| Compound | Symmetry | Case | Functional | Remark | Result | lab value |
|---|---|---|---|---|---|---|
| hcp Ag | - | - | AM05 | doubtful: it includes the strain energy of another functional's geometry | E − E_fcc 4.38 meV/atom | - |
| tetragonal AsKLi₂O₄ | I-42m | - | PBEsol | - | enthalpy of formation -1.9 eV/atom | - |
| hexagonal ReS₄W | P-6m2 | using the WReSe₄ cell parameters | LDA | - | mean density of states in a window of roughly ±0.2 eV centred on EF 0.474 states/eV per atom | - |
| orthorhombic Pb₄SSeTe₂ | Pmm2 | +1.6% (010) biaxial strain | PBEsol | - | calculated E_gap 0.3 eV | - |
| monoclinic Al₈CoCu₃ | C2 | - | PBEsol | - | volume 14 A^3/atom | - |
| soda niter (NNaO₃) | - | under +2.25% shear between [0001] and [11-20] | LDA | - | calculated E_gap 2.9 eV | - |
| monoclinic CuGeMg₂O₄ | Cm | -1.5% axial strain in the [001] direction | rev-vdW-DF2 | - | volume 10 A^3/atom | - |
| WSeTe | R3m | - | PBE+D3(BJ) | - | density 9.843 g/cc; average nearest-neighbour interatomic distance 2.603 Å; unit-cell edge length a 3.393 Å; c-axis lattice parameter 19.82 Å; W-site bond length averaged over the 6 nearest neighbours 2.631 Å | - |
| trigonal Mo₂Se₃Te | P3m1 | +1.6% (0001) biaxial strain, out-of-plane dimension fixed | LDA | - | calculated direct gap Eg,dir 0.954 eV | Mo2Se3Te (alloy, P63/mmc): optical gap 1.42 eV (1 layer, photoluminescence peak) |
| monoclinic MgO₇Zn₆ | Cm | +1.5% (001) biaxial strain | RPBE | - | calculated direct gap Eg,dir 1.187 eV | - |
| B20 MnSi | - | - | LDA | - | total magnetic moment per atom 0.5 μB per atom | saturation moment per atom 0.2 μB (B20, spontaneous moment per Mn; helimagnetic in zero field) |
| rhombohedral HfN₅NbTi₃ | R3m | +0.5% (0001) biaxial strain | PBE | - | calculated E_gap 0.0 eV | - |